Relaxed structures from a DFT study of Ge on Cd's site in CdTe (F-43m)

They can include metastable forms and reference structures, such as a clean host or a free molecule. Learned potentials proposed many of the starting structures, and made any amorphous part.

A periodic cell (Cd26GeTe27, charge +2), relaxed in r2SCAN+rVV10:
54
Lattice="9.7754 0 -9.7754 0 9.7754 -9.7754 9.7754 9.7754 0" pbc="T T T"
Te 11.307 11.304 -18.011
Te 18.025 18.012 -18.025
Te 14.672 14.664 -17.917
Te 14.666 11.408 -14.661
Te 11.41 14.662 -14.656
Te 17.917 14.662 -14.669
Te 14.664 17.915 -14.665
Te 11.4 8.152 -14.64
Te 8.159 11.389 -14.642
Cd 6.521 6.529 -13.028
Cd 9.777 9.779 -12.995
Cd 13.027 13.033 -13.021
Te 11.393 4.901 -11.393
Te 8.138 8.137 -11.41
Te 14.64 8.15 -11.4
Te 4.904 11.391 -11.387
Te 11.405 11.403 -11.407
Te 8.153 14.634 -11.399
Te 14.654 14.664 -11.408
Te 18.016 11.299 -11.314
Te 11.303 18.016 -11.302
Ge 9.777 0.006 -9.774
Cd 9.775 6.563 -9.775
Cd 6.552 9.779 -9.771
Cd 12.997 9.779 -9.775
Cd 9.775 13.01 -9.773
Cd 6.49 3.291 -9.711
Cd 3.279 6.506 -9.702
Te 8.155 4.901 -8.16
Te 14.644 11.388 -8.163
Te 11.396 14.636 -8.154
Te 11.408 8.136 -8.141
Te 4.906 8.152 -8.148
Te 8.144 11.401 -8.142
Cd 6.493 0.076 -6.492
Cd 3.267 3.264 -6.512
Cd 9.703 3.298 -6.483
Cd 0.072 6.504 -6.493
Cd 6.509 6.509 -6.508
Cd 13.032 6.531 -6.521
Cd 3.28 9.72 -6.491
Cd 9.773 9.775 -6.547
Cd 6.529 13.033 -6.525
Te 4.887 4.874 -4.889
Te 8.151 8.144 -4.906
Te 11.391 11.389 -4.91
Cd 3.29 0.08 -3.286
Cd 0.071 3.292 -3.287
Cd 6.509 3.263 -3.262
Cd 3.269 6.507 -3.266
Cd 9.714 6.503 -3.272
Cd 6.497 9.713 -3.278
Cd 3.284 3.294 -0.061
Cd 6.502 6.506 -0.069

A periodic cell (Cd26GeTe27), relaxed in r2SCAN+rVV10:
54
Lattice="9.7754 0 -9.7754 0 9.7754 -9.7754 9.7754 9.7754 0" pbc="T T T"
Cd 16.256 16.276 -19.483
Te 11.297 11.344 -18.002
Te 14.612 14.593 -17.917
Te 17.79 17.891 -17.768
Cd 12.977 9.786 -16.323
Cd 16.269 13.015 -16.275
Cd 13.015 16.266 -16.297
Cd 19.503 16.269 -16.239
Te 11.381 8.138 -14.66
Te 14.645 11.351 -14.661
Te 11.389 14.605 -14.693
Te 14.655 17.859 -14.66
Te 8.123 11.411 -14.632
Te 17.906 14.6 -14.625
Cd 6.526 6.501 -13.018
Cd 13.047 6.551 -13.031
Cd 9.77 9.782 -13.025
Cd 16.321 9.797 -12.985
Cd 13.034 13.023 -13.044
Cd 9.829 16.29 -13.041
Te 11.555 17.893 -11.511
Te 11.404 4.902 -11.406
Te 8.136 8.14 -11.402
Te 14.674 8.143 -11.376
Te 4.907 11.415 -11.409
Te 11.399 11.4 -11.4
Te 14.681 14.614 -11.41
Te 8.165 14.711 -11.37
Te 17.962 11.406 -11.325
Cd 3.304 6.502 -9.793
Cd 9.772 6.53 -9.773
Cd 6.517 9.786 -9.77
Cd 13.028 9.779 -9.771
Cd 9.776 13.042 -9.768
Ge 9.73 19.34 -9.798
Cd 6.51 3.267 -9.726
Te 11.379 14.704 -8.156
Te 8.132 4.912 -8.133
Te 11.403 8.137 -8.139
Te 4.878 8.153 -8.146
Te 8.144 11.404 -8.139
Te 14.631 11.41 -8.129
Cd 9.726 3.238 -6.536
Cd 3.237 3.317 -6.53
Cd 6.514 6.563 -6.489
Cd 9.777 9.783 -6.513
Cd 6.433 0.042 -6.434
Te 4.888 4.899 -4.881
Te 8.167 8.153 -4.858
Te 11.414 11.413 -4.903
Cd 3.332 0.041 -3.323
Cd 0.026 3.24 -3.232
Cd 6.541 3.322 -3.224
Cd 3.213 3.223 -0.024

A periodic cell (Cd26GeTe27, charge +1, net moment 1 μB), relaxed in r2SCAN+rVV10:
54
Lattice="9.7754 0 -9.7754 0 9.7754 -9.7754 9.7754 9.7754 0" pbc="T T T"
Te 11.32 11.347 -17.987
Te 14.635 14.612 -17.913
Te 17.887 17.93 -17.881
Cd 9.774 6.489 -16.248
Te 14.649 11.355 -14.658
Te 11.396 14.619 -14.672
Te 14.655 17.866 -14.661
Te 11.376 8.142 -14.645
Te 8.127 11.397 -14.63
Te 17.903 14.618 -14.645
Cd 6.523 6.501 -13.013
Cd 13.041 6.545 -13.026
Cd 9.763 9.783 -13.003
Cd 13.028 13.009 -13.033
Cd 9.775 16.274 -13.048
Te 11.395 4.905 -11.398
Te 8.131 8.135 -11.402
Te 14.654 8.147 -11.372
Te 4.907 11.4 -11.407
Te 11.395 11.399 -11.396
Te 14.664 14.623 -11.409
Te 8.157 14.675 -11.379
Te 11.438 17.936 -11.417
Te 17.972 11.372 -11.334
Cd 3.294 6.493 -9.753
Cd 9.77 6.546 -9.769
Cd 16.254 6.49 -9.763
Cd 6.533 9.787 -9.77
Cd 13.007 9.783 -9.761
Cd 9.773 13.028 -9.765
Ge 9.755 19.459 -9.78
Cd 6.497 3.27 -9.706
Te 4.891 8.15 -8.154
Te 11.386 14.671 -8.15
Te 8.137 4.909 -8.141
Te 11.402 8.134 -8.134
Te 8.145 11.401 -8.137
Te 14.631 11.401 -8.131
Cd 6.454 0.047 -6.455
Cd 3.252 3.307 -6.513
Cd 9.699 3.258 -6.507
Cd 6.511 6.549 -6.494
Cd 13.012 6.495 -6.523
Cd 3.23 9.734 -6.524
Cd 9.777 9.782 -6.524
Cd 6.5 13.004 -6.504
Te 4.885 4.905 -4.878
Te 8.163 8.15 -4.876
Te 11.411 11.401 -4.905
Cd 3.314 0.046 -3.308
Cd 0.054 3.263 -3.261
Cd 6.522 3.309 -3.241
Cd 6.523 9.745 -3.233
Cd 3.247 3.251 -0.057

A periodic cell (Cd63GeTe64), relaxed in r2SCAN+rVV10:
128
Lattice="-13.0339 0 13.0339 0 13.0339 13.0339 -13.0339 13.0339 0" pbc="T T T"
Cd -3.263 3.265 0.033
Cd -6.499 6.504 0.007
Cd -0.033 3.238 3.239
Cd -9.79 6.553 3.248
Cd -9.823 13.037 3.223
Cd -3.345 0.034 3.346
Cd -6.534 3.289 3.268
Te -4.891 4.902 4.895
Te -8.149 8.159 4.888
Te -11.417 11.404 4.889
Te -14.678 14.673 4.913
Cd -6.518 0.021 6.521
Cd -9.769 3.289 6.506
Cd -3.262 3.292 6.539
Cd -13.034 6.495 6.542
Cd -6.512 6.55 6.523
Cd 0.002 6.499 6.5
Cd -9.777 9.79 6.52
Cd -13.04 13.034 6.524
Cd -6.523 13.04 6.517
Cd -9.785 16.28 6.503
Te -8.139 4.902 8.145
Te -11.408 8.148 8.145
Te -14.67 11.399 8.149
Te -4.876 8.161 8.159
Te -8.144 11.404 8.156
Te -17.92 14.673 8.152
Te -11.41 14.659 8.151
Te -14.661 17.941 8.167
Cd -9.688 0.033 9.696
Cd -13.01 3.246 9.789
Cd -6.499 3.292 9.775
Cd -9.767 6.536 9.774
Cd -19.536 9.764 9.771
Cd -13.036 9.778 9.778
Cd -6.505 9.793 9.789
Cd -16.293 13.04 9.779
Cd -9.778 13.037 9.779
Cd -13.034 16.299 9.78
Cd -6.51 16.281 9.78
Cd -9.767 19.532 9.769
Cd -16.269 19.594 9.802
Te -11.402 4.898 11.405
Te -14.667 8.143 11.404
Te -8.137 8.151 11.411
Te -17.921 11.398 11.402
Te -11.405 11.399 11.408
Te -4.873 11.406 11.427
Te -21.158 14.674 11.396
Te -14.662 14.662 11.411
Te -8.148 14.659 11.412
Te -17.904 17.941 11.409
Te -11.407 17.924 11.413
Te -14.645 21.225 11.426
Cd -9.806 3.228 13.012
Cd -13.034 6.528 13.033
Cd -22.762 9.756 13.015
Cd -16.291 9.778 13.036
Cd -9.776 9.777 13.037
Cd -19.545 13.036 13.031
Cd -13.033 13.035 13.037
Cd -6.52 13.032 13.038
Cd -16.292 16.299 13.037
Cd -9.776 16.297 13.038
Cd -19.578 19.524 13.04
Cd -13.032 19.566 13.04
Ge -13.059 25.899 13.018
Cd -16.327 22.788 13.084
Te -24.517 14.622 14.599
Te -14.67 4.908 14.671
Te -11.403 8.142 14.667
Te -17.929 8.156 14.669
Te -21.182 11.412 14.659
Te -14.662 11.4 14.667
Te -8.147 11.399 14.67
Te -17.918 14.658 14.663
Te -11.404 14.659 14.667
Te -4.911 14.673 14.679
Te -21.212 17.879 14.654
Te -14.658 17.922 14.665
Te -8.16 17.937 14.666
Te -17.956 21.135 14.682
Te -11.414 21.218 14.658
Te -14.789 24.398 14.803
Cd -16.299 6.545 16.308
Cd -19.553 9.798 16.299
Cd -13.032 9.777 16.295
Cd -16.29 13.037 16.296
Cd -9.774 13.038 16.297
Cd -19.571 16.277 16.287
Cd -13.031 16.296 16.296
Cd -22.823 19.523 16.283
Cd -16.306 19.524 16.307
Cd -19.571 22.795 16.303
Cd -13.067 22.784 16.34
Te -14.661 8.157 17.937
Te -17.914 11.408 17.933
Te -11.399 11.398 17.925
Te -21.207 14.636 17.902
Te -14.657 14.658 17.925
Te -8.149 14.672 17.924
Te -24.453 17.885 17.898
Te -17.934 17.881 17.93
Te -11.404 17.937 17.911
Te -21.192 21.14 17.916
Te -14.68 21.134 17.957
Te -17.964 24.409 17.962
Cd -22.803 22.795 19.538
Cd -16.278 9.801 19.572
Cd -13.028 13.034 19.552
Cd -16.29 16.279 19.565
Cd -19.555 19.529 19.551
Cd -16.302 22.798 19.568
Te -21.142 24.408 21.143
Te -14.641 11.412 21.205
Te -17.911 14.639 21.197
Te -11.39 14.671 21.165
Te -21.181 17.887 21.175
Te -14.659 17.89 21.2
Te -24.427 21.143 21.156
Te -17.919 21.145 21.186
Cd -16.263 13.046 22.847
Cd -16.284 19.532 22.817
Cd -26.02 22.799 22.79
Te -24.297 24.403 24.325
Te -17.913 17.9 24.443
Te -21.151 21.141 24.429
Te -14.629 14.667 24.491

A periodic cell (Cd63GeTe64, charge +2), relaxed in r2SCAN+rVV10:
128
Lattice="-13.0339 0 13.0339 0 13.0339 13.0339 -13.0339 13.0339 0" pbc="T T T"
Ge 0.001 0 0
Cd -3.283 3.284 0.072
Cd -9.757 9.76 0.077
Cd -3.281 0.08 3.281
Cd -6.534 3.271 3.27
Cd -0.078 3.288 3.286
Cd -9.761 6.498 3.272
Cd -3.275 6.533 3.273
Cd -12.957 9.759 3.279
Cd -6.5 9.759 3.277
Cd -9.755 12.966 3.281
Te -4.886 4.882 4.886
Te -8.146 8.141 4.889
Te -11.408 11.411 4.919
Te -14.655 14.656 4.918
Cd -9.762 3.271 6.498
Cd -3.272 3.271 6.537
Cd -6.518 6.51 6.517
Cd -16.288 9.781 6.526
Cd -9.758 9.759 6.535
Cd -3.275 9.758 6.501
Cd -9.778 16.291 6.53
Cd -13.031 13.033 6.568
Te -8.148 4.881 8.148
Te -11.414 8.145 8.147
Te -4.889 8.141 8.146
Te -8.146 11.415 8.147
Te -17.921 14.652 8.149
Te -14.652 17.921 8.147
Te -14.668 11.401 8.157
Te -11.4 14.668 8.158
Cd -9.749 0.083 9.749
Cd -12.959 3.286 9.75
Cd -6.5 3.271 9.765
Cd -16.291 6.531 9.777
Cd -9.761 6.532 9.761
Cd -3.273 6.498 9.762
Cd -19.543 9.782 9.78
Cd -13.027 9.781 9.781
Cd -6.534 9.759 9.76
Cd -0.074 9.76 9.759
Cd -16.287 13.039 9.783
Cd -9.783 13.027 9.783
Cd -3.28 12.963 9.755
Cd -13.041 16.286 9.784
Cd -6.529 16.291 9.778
Cd -9.78 19.545 9.782
Te -11.411 4.917 11.413
Te -8.147 8.145 11.414
Te -14.669 8.157 11.399
Te -17.912 11.4 11.402
Te -11.407 11.405 11.409
Te -4.918 11.41 11.41
Te -21.152 14.656 11.416
Te -14.661 14.659 11.409
Te -8.158 14.669 11.4
Te -17.922 17.92 11.416
Te -11.4 17.911 11.401
Te -14.657 21.152 11.411
Cd -9.752 3.284 12.963
Cd -13.034 6.57 13.034
Cd -16.288 9.78 13.041
Cd -9.78 9.781 13.028
Cd -3.276 9.76 12.958
Cd -19.501 13.032 13.038
Cd -13.035 13.032 13.035
Cd -6.568 13.033 13.031
Cd -16.286 16.285 13.029
Cd -9.783 16.286 13.041
Cd -13.034 19.504 13.034
Cd -19.548 19.554 13.039
Te -24.541 14.569 14.566
Te -14.565 24.542 14.567
Te -14.658 4.918 14.655
Te -17.923 8.145 14.655
Te -11.4 8.157 14.669
Te -21.151 11.412 14.662
Te -14.661 11.403 14.661
Te -8.155 11.4 14.668
Te -17.912 14.668 14.67
Te -11.408 14.658 14.661
Te -4.916 14.656 14.653
Te -21.2 17.903 14.668
Te -14.667 17.911 14.668
Te -8.146 17.92 14.652
Te -17.896 21.206 14.663
Te -11.41 21.152 14.658
Cd -9.777 6.531 16.291
Cd -13.041 9.78 16.288
Cd -6.524 9.78 16.287
Cd -16.286 13.026 16.286
Cd -9.782 13.039 16.286
Cd -19.539 16.292 16.292
Cd -13.028 16.285 16.286
Cd -16.287 19.545 16.287
Te -14.655 8.145 17.922
Te -17.921 11.414 17.923
Te -11.4 11.399 17.913
Te -21.2 14.669 17.903
Te -14.67 14.668 17.911
Te -8.147 14.652 17.919
Te -24.434 17.903 17.903
Te -17.921 17.929 17.922
Te -11.416 17.921 17.921
Te -21.175 21.182 17.924
Te -14.663 21.206 17.898
Te -17.897 24.438 17.897
Cd -9.778 9.78 19.542
Cd -13.038 13.032 19.501
Cd -16.29 16.291 19.54
Cd -13.038 19.553 19.549
Cd -19.549 26.065 19.549
Cd -19.55 13.038 19.552
Cd -26.063 19.555 19.555
Cd -19.55 19.553 19.552
Te -14.659 11.41 21.151
Te -17.9 14.668 21.202
Te -11.414 14.656 21.15
Te -21.179 17.929 21.181
Te -14.668 17.903 21.201
Te -24.436 21.208 21.206
Te -17.926 21.184 21.177
Te -21.201 24.44 21.201
Te -17.902 17.903 24.435
Te -21.205 21.207 24.439
Te -14.562 14.568 24.538
Te -24.533 24.543 24.535
Cd -19.554 19.554 26.064

A periodic cell (Cd63GeTe64), relaxed in r2SCAN+rVV10:
128
Lattice="-13.0339 0 13.0339 0 13.0339 13.0339 -13.0339 13.0339 0" pbc="T T T"
Cd -3.266 3.259 0.023
Cd -6.495 6.493 0.011
Cd -3.302 0.007 3.305
Cd -0.027 3.247 3.254
Cd -6.528 3.277 3.262
Cd -9.783 6.541 3.256
Cd -3.267 6.532 3.268
Cd -9.781 13.01 3.26
Te -4.891 4.901 4.895
Te -8.146 8.16 4.891
Te -11.419 11.404 4.895
Te -14.678 14.67 4.904
Cd -6.515 0.018 6.519
Cd -9.776 3.275 6.513
Cd -3.26 3.278 6.533
Cd -13.027 6.496 6.542
Cd -6.516 6.529 6.522
Cd -0.009 6.486 6.495
Cd -9.776 9.782 6.521
Cd -13.043 13.033 6.526
Cd -6.524 13.028 6.517
Cd -9.778 16.271 6.519
Te -8.146 4.903 8.149
Te -11.407 8.16 8.15
Te -14.674 11.406 8.149
Te -4.888 8.163 8.153
Te -8.154 11.414 8.155
Te -17.92 14.676 8.15
Te -11.416 14.667 8.158
Te -14.669 17.936 8.164
Cd -22.762 13.038 9.737
Cd -13.023 3.255 9.775
Cd -6.503 3.281 9.778
Cd -9.776 6.53 9.775
Cd -3.246 6.55 9.793
Cd -13.041 9.778 9.781
Cd -6.517 9.786 9.784
Cd -16.292 13.039 9.779
Cd -9.784 13.036 9.787
Cd -3.262 13.024 9.782
Cd -13.039 16.295 9.787
Cd -6.519 16.272 9.774
Cd -9.772 19.53 9.777
Te -11.406 4.899 11.402
Te -14.673 8.149 11.405
Te -8.146 8.154 11.41
Te -17.918 11.403 11.399
Te -11.41 11.407 11.415
Te -4.888 11.405 11.424
Te -21.163 14.67 11.395
Te -14.664 14.667 11.413
Te -8.151 14.667 11.417
Te -17.906 17.936 11.408
Te -11.412 17.928 11.415
Te -14.652 21.212 11.421
Cd -9.779 3.246 13.012
Cd -13.039 6.52 13.037
Cd -6.543 6.486 13.031
Cd -16.293 9.776 13.039
Cd -9.775 9.774 13.041
Cd -19.54 13.032 13.029
Cd -13.033 13.035 13.041
Cd -6.52 13.035 13.047
Cd -16.284 16.297 13.039
Cd -9.781 16.294 13.04
Cd -13.031 19.564 13.04
Ge -13.049 26.015 13.033
Cd -16.318 22.785 13.067
Te -14.673 4.903 14.67
Te -11.404 8.146 14.67
Te -17.926 8.155 14.666
Te -21.175 11.409 14.656
Te -14.659 11.406 14.667
Te -8.145 11.404 14.674
Te -24.432 14.666 14.674
Te -17.909 14.664 14.659
Te -11.402 14.667 14.67
Te -4.899 14.671 14.679
Te -21.186 17.893 14.663
Te -14.655 17.932 14.662
Te -8.158 17.935 14.669
Te -17.944 21.139 14.672
Te -11.41 21.205 14.665
Te -14.722 24.392 14.742
Cd -19.551 9.785 16.297
Cd -13.031 9.774 16.298
Cd -16.285 13.033 16.293
Cd -9.771 13.035 16.298
Cd -19.553 16.261 16.295
Cd -13.03 16.296 16.291
Cd -22.818 19.525 16.287
Cd -16.297 19.529 16.302
Cd -19.555 22.782 16.29
Cd -13.052 22.78 16.329
Te -14.665 8.155 17.927
Te -17.919 11.414 17.922
Te -11.395 11.404 17.926
Te -21.188 14.647 17.924
Te -14.652 14.665 17.918
Te -8.146 14.676 17.924
Te -24.446 17.897 17.916
Te -17.924 17.897 17.921
Te -11.402 17.935 17.917
Te -14.671 21.145 17.946
Te -21.184 21.154 17.918
Te -17.943 24.416 17.942
Cd -13.023 13.034 19.55
Cd -19.549 19.526 19.55
Cd -22.812 22.781 19.549
Cd -16.29 9.787 19.559
Cd -16.294 16.268 19.552
Cd -16.288 22.788 19.556
Te -14.651 11.412 21.185
Te -17.925 14.649 21.18
Te -11.392 14.67 21.178
Te -21.183 17.904 21.179
Te -14.666 17.908 21.18
Te -24.437 21.143 21.164
Te -17.921 21.16 21.18
Te -21.157 24.415 21.162
Cd -16.291 19.532 22.815
Cd -26.042 22.791 22.791
Cd -19.544 22.783 22.817
Te -14.687 14.69 24.429
Te -17.924 17.905 24.439
Te -21.161 21.147 24.438
Te -24.37 24.402 24.39
Cd -22.781 22.783 26.06

A periodic cell (Cd63GeTe64, charge +1, net moment 1 μB), relaxed in r2SCAN+rVV10:
128
Lattice="-13.0339 0 13.0339 0 13.0339 13.0339 -13.0339 13.0339 0" pbc="T T T"
Cd -6.508 6.507 -0.001
Cd -9.747 9.751 0.023
Cd -3.269 3.267 0.051
Cd -3.298 0.041 3.297
Cd -6.53 3.28 3.272
Cd -0.056 3.258 3.261
Cd -9.771 6.524 3.261
Cd -3.269 6.537 3.271
Cd -13.014 9.75 3.285
Cd -9.785 12.989 3.253
Te -4.89 4.898 4.891
Te -8.146 8.154 4.888
Te -11.418 11.405 4.901
Te -14.672 14.663 4.912
Cd -6.515 0.003 6.516
Cd -9.759 3.279 6.502
Cd -3.271 3.28 6.532
Cd -6.514 6.533 6.519
Cd -16.294 9.764 6.529
Cd -9.771 9.775 6.525
Cd -13.04 13.033 6.543
Cd -6.52 13.033 6.516
Cd -9.78 16.277 6.512
Cd -13.032 19.539 6.508
Te -8.141 4.897 8.143
Te -11.411 8.145 8.143
Te -17.92 14.66 8.145
Te -4.884 8.154 8.15
Te -14.671 11.396 8.152
Te -8.146 11.407 8.151
Te -11.404 14.662 8.153
Te -14.66 17.927 8.151
Cd -9.731 0.042 9.734
Cd -12.984 3.262 9.766
Cd -6.499 3.28 9.762
Cd -16.287 6.505 9.779
Cd -9.764 6.533 9.765
Cd -3.255 6.526 9.777
Cd -19.537 9.765 9.774
Cd -13.031 9.775 9.777
Cd -6.518 9.776 9.777
Cd -0.012 9.755 9.757
Cd -16.29 13.037 9.777
Cd -9.78 13.028 9.78
Cd -3.255 12.996 9.781
Cd -13.038 16.29 9.778
Cd -6.517 16.279 9.776
Cd -9.771 19.531 9.772
Te -11.405 4.907 11.403
Te -14.67 8.148 11.398
Te -8.142 8.145 11.411
Te -17.915 11.396 11.397
Te -11.406 11.399 11.408
Te -4.895 11.407 11.421
Te -21.153 14.664 11.397
Te -14.661 14.659 11.406
Te -8.153 14.664 11.405
Te -17.915 17.926 11.407
Te -11.402 17.914 11.403
Te -14.652 21.18 11.416
Cd -9.776 3.252 12.98
Cd -13.033 6.545 13.032
Cd -3.283 9.749 13.021
Cd -16.29 9.775 13.036
Cd -9.776 9.774 13.033
Cd -19.523 13.034 13.029
Cd -13.033 13.031 13.035
Cd -6.543 13.034 13.039
Cd -16.288 16.29 13.029
Cd -9.777 16.29 13.04
Cd -19.563 19.533 13.036
Cd -13.032 19.529 13.036
Ge -13.04 26.024 13.029
Te -24.496 14.614 14.61
Te -14.665 4.912 14.663
Te -17.926 8.148 14.658
Te -11.398 8.146 14.67
Te -21.167 11.409 14.653
Te -14.66 11.399 14.662
Te -8.151 11.396 14.67
Te -17.914 14.663 14.664
Te -11.404 14.658 14.664
Te -4.911 14.665 14.67
Te -21.201 17.887 14.656
Te -14.664 17.913 14.665
Te -8.149 17.927 14.661
Te -17.926 21.165 14.672
Te -11.412 21.179 14.656
Te -14.66 24.459 14.664
Cd -19.543 9.777 16.299
Cd -13.035 9.774 16.291
Cd -6.532 9.762 16.293
Cd -16.287 13.029 16.289
Cd -9.775 13.036 16.292
Cd -19.557 16.275 16.29
Cd -13.028 16.29 16.29
Cd -22.817 19.533 16.285
Cd -16.297 19.527 16.298
Te -14.657 8.147 17.926
Te -17.917 11.408 17.925
Te -11.396 11.397 17.916
Te -21.201 14.644 17.903
Te -14.661 14.663 17.916
Te -8.143 14.66 17.922
Te -24.448 17.892 17.904
Te -17.927 17.9 17.923
Te -11.405 17.925 17.918
Te -21.184 21.157 17.918
Te -14.672 21.169 17.924
Te -17.926 24.419 17.923
Cd -9.774 9.763 19.537
Cd -13.026 13.034 19.526
Cd -19.553 19.534 19.549
Cd -16.29 9.777 19.552
Cd -16.292 16.277 19.552
Cd -13.034 19.539 19.558
Te -14.646 11.409 21.175
Te -17.908 14.646 21.195
Te -11.394 14.665 21.157
Te -21.18 17.901 21.175
Te -14.659 17.895 21.192
Te -24.43 21.17 21.178
Te -17.922 21.158 21.18
Te -21.175 24.42 21.174
Te -17.909 17.898 24.442
Te -21.177 21.171 24.43
Te -24.435 24.463 24.445
Te -14.616 14.628 24.488

A periodic cell (Cd26GeTe27, charge +2), relaxed in HSE06:
54
Lattice="9.7754 0 -9.7754 0 9.7754 -9.7754 9.7754 9.7754 0" pbc="T T T"
Te 11.301 11.299 -18.021
Te 18.026 18.018 -18.027
Te 14.672 14.666 -17.919
Te 14.665 11.406 -14.661
Te 11.409 14.665 -14.655
Te 17.92 14.664 -14.669
Te 14.663 17.918 -14.664
Te 11.402 8.149 -14.638
Te 8.157 11.39 -14.638
Cd 6.523 6.532 -13.027
Cd 9.777 9.778 -12.996
Cd 13.024 13.032 -13.019
Te 11.395 4.904 -11.394
Te 8.14 8.14 -11.407
Te 14.639 8.147 -11.402
Te 4.909 11.391 -11.388
Te 11.403 11.401 -11.404
Te 8.152 14.631 -11.399
Te 14.655 14.665 -11.406
Te 18.023 11.295 -11.305
Te 11.302 18.021 -11.301
Cd 9.775 6.561 -9.775
Ge 0.001 9.774 -9.774
Cd 6.552 9.778 -9.771
Cd 12.999 9.777 -9.776
Cd 9.775 13.009 -9.773
Cd 6.485 3.295 -9.702
Cd 3.281 6.501 -9.694
Te 8.154 4.904 -8.157
Te 14.639 11.389 -8.161
Te 11.397 14.632 -8.152
Te 11.406 8.138 -8.143
Te 4.909 8.151 -8.147
Te 8.146 11.399 -8.145
Cd 6.488 0.085 -6.487
Cd 3.267 3.265 -6.511
Cd 9.697 3.301 -6.478
Cd 0.08 6.5 -6.491
Cd 6.507 6.507 -6.507
Cd 13.03 6.534 -6.522
Cd 3.284 9.711 -6.488
Cd 9.772 9.774 -6.548
Cd 6.532 13.032 -6.528
Te 4.886 4.873 -4.889
Te 8.149 8.144 -4.91
Te 11.391 11.39 -4.914
Cd 3.293 0.089 -3.291
Cd 0.079 3.296 -3.292
Cd 6.508 3.265 -3.263
Cd 3.27 6.506 -3.267
Cd 9.703 6.5 -3.275
Cd 6.495 9.706 -3.281
Cd 3.291 3.298 -0.07
Cd 6.498 6.502 -0.077

A periodic cell (Cd26GeTe27, charge +1, net moment 1 μB), relaxed in HSE06:
54
Lattice="9.7754 0 -9.7754 0 9.7754 -9.7754 9.7754 9.7754 0" pbc="T T T"
Te 11.312 11.332 -17.996
Te 14.638 14.616 -17.916
Te 17.908 17.944 -17.902
Cd 9.778 6.495 -16.254
Te 14.649 11.357 -14.658
Te 11.393 14.621 -14.67
Te 14.654 17.873 -14.66
Te 11.38 8.141 -14.649
Te 8.128 11.399 -14.635
Te 17.907 14.621 -14.647
Cd 6.523 6.504 -13.014
Cd 13.039 6.54 -13.028
Cd 9.764 9.781 -13.008
Cd 13.027 13.009 -13.032
Te 11.397 4.9 -11.4
Te 8.134 8.136 -11.4
Te 14.657 8.145 -11.377
Te 4.902 11.401 -11.406
Te 11.393 11.396 -11.394
Te 14.663 14.625 -11.404
Te 8.155 14.675 -11.381
Te 11.415 17.949 -11.399
Te 17.983 11.354 -11.326
Cd 3.285 6.498 -9.752
Cd 9.77 6.539 -9.768
Cd 16.26 6.495 -9.767
Cd 6.528 9.785 -9.769
Cd 13.012 9.782 -9.761
Cd 9.772 13.03 -9.764
Ge 9.758 19.477 -9.777
Cd 6.502 3.268 -9.712
Te 4.887 8.147 -8.15
Te 8.136 4.904 -8.138
Te 11.399 8.135 -8.136
Te 8.145 11.397 -8.14
Te 14.636 11.401 -8.131
Te 11.388 14.672 -8.149
Cd 6.463 0.043 -6.463
Cd 3.252 3.3 -6.51
Cd 9.707 3.257 -6.51
Cd 6.51 6.544 -6.494
Cd 13.013 6.498 -6.523
Cd 3.232 9.737 -6.523
Cd 9.776 9.782 -6.521
Cd 6.502 13.005 -6.506
Te 4.884 4.9 -4.878
Te 8.16 8.148 -4.875
Te 11.409 11.4 -4.899
Cd 3.305 0.043 -3.299
Cd 0.049 3.263 -3.258
Cd 9.77 6.503 -3.268
Cd 6.519 3.303 -3.243
Cd 6.522 9.747 -3.234
Cd 3.246 3.252 -0.05

A periodic cell (Cd26GeTe27), relaxed in HSE06:
54
Lattice="9.7754 0 -9.7754 0 9.7754 -9.7754 9.7754 9.7754 0" pbc="T T T"
Cd 16.256 16.276 -19.483
Te 11.297 11.344 -18.002
Te 14.612 14.593 -17.917
Te 17.79 17.891 -17.768
Cd 12.977 9.786 -16.323
Cd 16.269 13.015 -16.275
Cd 13.015 16.266 -16.297
Cd 19.503 16.269 -16.239
Te 11.381 8.138 -14.66
Te 14.645 11.351 -14.661
Te 11.389 14.605 -14.693
Te 14.655 17.859 -14.66
Te 8.123 11.411 -14.632
Te 17.906 14.6 -14.625
Cd 6.526 6.501 -13.018
Cd 13.047 6.551 -13.031
Cd 9.77 9.782 -13.025
Cd 16.321 9.797 -12.985
Cd 13.034 13.023 -13.044
Cd 9.829 16.29 -13.041
Te 11.555 17.893 -11.511
Te 11.404 4.902 -11.406
Te 8.136 8.14 -11.402
Te 14.674 8.143 -11.376
Te 4.907 11.415 -11.409
Te 11.399 11.4 -11.4
Te 14.681 14.614 -11.41
Te 8.165 14.711 -11.37
Te 17.962 11.406 -11.325
Cd 3.304 6.502 -9.793
Cd 9.772 6.53 -9.773
Cd 6.517 9.786 -9.77
Cd 13.028 9.779 -9.771
Cd 9.776 13.042 -9.768
Ge 9.73 19.34 -9.798
Cd 6.51 3.267 -9.726
Te 11.379 14.704 -8.156
Te 8.132 4.912 -8.133
Te 11.403 8.137 -8.139
Te 4.878 8.153 -8.146
Te 8.144 11.404 -8.139
Te 14.631 11.41 -8.129
Cd 9.726 3.238 -6.536
Cd 3.237 3.317 -6.53
Cd 6.514 6.563 -6.489
Cd 9.777 9.783 -6.513
Cd 6.433 0.042 -6.434
Te 4.888 4.899 -4.881
Te 8.167 8.153 -4.858
Te 11.414 11.413 -4.903
Cd 3.332 0.041 -3.323
Cd 0.026 3.24 -3.232
Cd 6.541 3.322 -3.224
Cd 3.213 3.223 -0.024
